PET-MAD-S 1.6 (machine-learned potential) run on YAg2In (space group I4/mmm) finished: mean atomic volume = 21.0 Å³ per atom [experiment: YAg2In (Fm-3m): volume 20.66 Å³/atom (diffraction)]
optB88-vdW run on CaPd2Sn (space group C2/m) finished: average DOS within approximately ±0.4 eV of the Fermi level = 0.500 states/eV per atom
PET-MAD-S 1.6+D3(BJ) (machine-learned potential) run on HgMg4S5 (space group I-4m2) finished: bulk modulus B = 59 GPa
HSE06 hybrid DFT run on BaSr3Ge2Se8 (space group Pm) (remark: doubtful: it includes the strain energy of another functional's geometry) finished: energy of mixing ΔE_mix (reference states: Ba2GeSe4 and Sr2GeSe4, both in space group P21/m) = 10.66 meV/atom
rev-vdW-DF2 run on IrSe2 (space group P42/mnm) finished: mean atomic volume = 21.1 Å³ per atom [experiment: IrSe2 (Pnma): volume 19.35 Å³/atom (diffraction)]
HSE06 hybrid DFT run on BaZn2SiSn (space group I4mm) finished: theoretical electronic band gap = 0.00 eV
DFT (PBEsol) run on KTlI2 (space group R3m), ε_[11-20] = +4.5%, uniaxial finished: mean atomic volume = 42.7 Å³ per atom
r2SCAN meta-GGA run on cubic WO3, under biaxial strain of +3.6% in the (111) plane (remark: without LO-TO splitting) finished: ω_max(Γ) = 569 cm-1
BEEF-vdW run on SrCdSi (space group P63/mmc) finished: lowest zone-center optical phonon frequency (negative if imaginary) = 43.19 cm-1
DFT (PBEsol) run on LaMo2Ga2C (space group P4/mmm) finished: C33 = 223.0 GPa, C44 = 91.23 GPa, Poisson's ratio (Voigt–Reuss–Hill average) = 0.241, longitudinal wave velocity of the polycrystalline aggregate = 6.044 km s⁻¹, polycrystalline transverse sound velocity = 3.532 km s⁻¹, elastic Debye temperature θ_D = 454.8 K
r2SCAN meta-GGA run on IrIn6 (space group P4/mmm), +3% biaxial strain in the (110) plane (remark: without LO-TO splitting) finished: ω_max(Γ) = 160 cm-1
optB88-vdW run on KPdS6Br (space group P312) (remark: doubtful: it relaxed to a cell whose proportions differ from the given one's by over 8%) finished: mean atomic volume = 27.1 Å³ per atom